DFT-r2SCAN predicts that the (110) surface of zinc-blende AlAs (16.2 Å slab) has an electron affinity of 4.27 eV. Experiment gives AlAs (F-43m) an electron affinity of 3.5 eV (300 K).
DFT-PBE gives the (100) surface of ordered ZnS$_{0.8}$Te$_{0.2}$ [I$\bar{4}$m2] (7.9 Å slab) an electron affinity of 3.72 eV.
DFT-HSE06 predicts that the (001) surface of rutile TiO2 [P42/mnm] (7.4 Å film) has an electron affinity of 3.53 eV. In the lab, TiO2 (rutile, P42/mnm) shows an electron affinity of 3.9 eV (approximate).
HSE06@PBE gives the (100) surface of Nb$_{2}$CO$_{2}$Se [P2$_{1}$] (5.4 Å slab) an electron affinity of 3.58 eV.
DFT (LDA) predicts that the (11-20) surface of Cd3Se2Te [P3m1] (4.5 Å film) has an electron affinity of 3.92 eV.
DFT-PBE gives a (110) surface slab of HgTe (~14 Å thick) an electron affinity of 4.66 eV.
DFT-r2SCAN gives the (100) surface of Cd5SSe4 [Imm2] (8.7 Å film) an electron affinity of 4.20 eV.
DFT (LDA) predicts that the (110) surface of zinc-blende InSb [F$\bar{4}$3m] (9.1 Å slab) has an electron affinity of 4.06 eV. In experiments on it, the electron affinity is 4.59 eV (single crystal, (110) face, photoelectric threshold minus gap).
DFT-PBE predicts that the (11$\bar{2}$0) surface of ordered ZnS$_{0.5}$Te$_{0.5}$ [R3m] (4.0 Å slab) has an electron affinity of 2.60 eV.
DFT-PBE gives the (11$\bar{2}$0) surface of ordered HgS$_{0.5}$Se$_{0.5}$ [P3m1] (4.3 Å slab) an electron affinity of 4.16 eV.
WC gives a 2D sheet of In$_{6}$Te$_{3}$Se$_{2}$S (remark: doubtful) an electron affinity of 4.09 eV.
rev-vdW-DF2 gives the (010) surface of Pb$_{3}$Se$_{2}$Te [C2/c] (19.8 Å slab) an electron affinity of 4.50 eV.
DFT-PBE predicts that the (11$\bar{2}$0) surface of 2H-ZnS (5.8 Å slab) has an electron affinity of 3.52 eV. Experimentally, ZnS (zincblende, F-43m) has an electron affinity of 3.9 eV.
BLYP gives the (010) surface of ordered Sc$_{0.5}$Al$_{0.5}$N [Pna2$_{1}$] (13.7 Å slab) an electron affinity of 1.83 eV.
rVV10 gives a sheet of α-GeSe [Pnma] (3 layers) an electron affinity of 3.81 eV. In the lab, GeSe (Pnma) shows an electron affinity of 4.27 eV (ionisation energy less the band gap).
WC gives the (110) surface of cubic GaAs (16.3 Å slab) an electron affinity of 4.13 eV. Experiment gives it an electron affinity of 4.07 eV (single crystal, (110) face, photoelectric threshold minus gap).